DFT results

When orthorhombic Ti3C2 (Immm, No. 71) is calculated with GGA-PBEsol, the ΔHf is -0.80 eV per atom.
We ran GGA-PBE on L12 Al3Y (Pm-3m, No. 221) and found that its ΔHf is -0.42 eV per atom. Experimentally, Al3Y (P63/mmc) has a formation enthalpy of -185.6 kJ/mol (Calvet calorimetry).
We ran r2SCAN+D4 on monoclinic BiCl (C2/m, No. 12) and found that its ΔHf is -0.77 eV per atom. In the lab, BiCl (phase not stated) shows a formation enthalpy of -31.2 kcal/mol (single crystal, 298 K).
We ran r2SCAN+rVV10 on K2NaSbSe4 (I-42m) and found that its ΔHf is -0.99 eV per atom.